Computed values

Calculations on TiNbSbO6 [P21/c] with HSE06 yield a computed minimum direct band gap of 3.26 eV.
Calculations on KAsBr$_6$ [R$\bar{3}$, rhombohedral] with HSE06 yield a computed minimum direct band gap of 1.08 eV.
With optB86b-vdW, we obtain for AuGeP [Cc, monoclinic] a computed minimum direct band gap of 0.47 eV.
With HSE06, we obtain for ZnC2N3 [P-1] a computed minimum direct band gap of 3.22 eV.
With HSE06, we obtain for SnGeTe$_2$ [P2$_1$/m, monoclinic] a computed minimum direct band gap of 0.77 eV.
Calculations on Tl$_2$SeO$_3$ [P$\bar{3}$, trigonal] with HSE06 yield a computed minimum direct band gap of 3.37 eV.
With HSE06, we obtain for CsNbB2O6 [Pmn21] a computed minimum direct band gap of 5.02 eV.
With HSE06, we obtain for ZrB$_2$O$_4$F$_2$ [Amm2, orthorhombic] a computed minimum direct band gap of 5.51 eV, a mass per unit volume of 2.60 g/cm3 and an energy relative to competing phases of 49 meV atom⁻¹.
With r2SCAN, we obtain for cubic perovskite RbTaO$_3$ a computed minimum direct band gap of 2.98 eV.
Calculations on Li$_2$NbSbO$_6$ [P$\bar{1}$, triclinic] with r2SCAN yield a computed minimum direct band gap of 4.12 eV.
Calculations on PbSn(OH)$_4$ [C2, monoclinic] with r2SCAN+rVV10 yield a computed minimum direct band gap of 3.27 eV.
With HSE06, we obtain for alpha-TeO2 [P41212] a computed minimum direct band gap of 4.26 eV. In experiments on it, the smallest direct gap is 3.79 eV (alpha-TeO2 (paratellurite), powder, diffuse reflectance spectroscopy).
With HSE06, we obtain for SrO [P6$_3$/mmc, hexagonal] a computed minimum direct band gap of 4.02 eV, a mass per unit volume of 4.25 g/cm3 and an energy relative to competing phases of 63 meV atom⁻¹. Experimentally, SrO (NaCl type, Fm-3m) has a smallest direct gap of 5.79 eV (single crystal, 2 K, direct gap at X point). Experimentally, SrO (cubic, Fm-3m) has a density of 5.05 g/cm³.
Calculations on MoSb$_2$O$_6$ [Fmm2, orthorhombic] with HSE06 yield a computed minimum direct band gap of 3.26 eV.
With HSE06, we obtain for GaTeCl [Pnnm] a computed minimum direct band gap of 2.98 eV.
With HSE06, we obtain for tetragonal perovskite SrTaO$_2$N a computed minimum direct band gap of 2.04 eV, a computed energy gap including spin-orbit interaction of 1.92 eV, a mass per unit volume of 8.11 g/cm3 and an energy relative to competing phases of 49 meV atom⁻¹. Experimentally, it has an optical gap of 2.2 eV (perovskite, diffuse reflectance) and a band gap of 2.2 eV (perovskite).
Calculations on CsMgH$_3$ [R$\bar{3}$m, rhombohedral] with HSE06 yield a computed minimum direct band gap of 4.26 eV.
With HSE06, we obtain for MgGa2Te4 [I-4] a computed minimum direct band gap of 2.43 eV.
With HSE06, we obtain for Na2Pd(CN)4 [I41/a] a computed minimum direct band gap of 6.01 eV, a mass per unit volume of 2.21 g/cm3 and an energy relative to competing phases of 153 meV atom⁻¹.
With HSE06, we obtain for KCuS [Pnma, orthorhombic] a computed minimum direct band gap of 3.00 eV.
Calculations on Na$_2$SrZnSb$_2$ [Pmc2$_1$, orthorhombic] with HSE06 yield a computed minimum direct band gap of 0.60 eV.
Calculations on Hg$_3$ZnSe$_2$Cl$_4$ [Cmc2$_1$, orthorhombic] with r2SCAN yield a computed minimum direct band gap of 2.76 eV.
Calculations on AgBiSn$_3$Te$_5$ [R3m, rhombohedral] with HSE06 yield a computed minimum direct band gap of 0.42 eV.
Calculations on orthorhombic perovskite TbRhO$_3$ with r2SCAN (remark: 4f levels left out) yield a computed minimum direct band gap of 1.16 eV.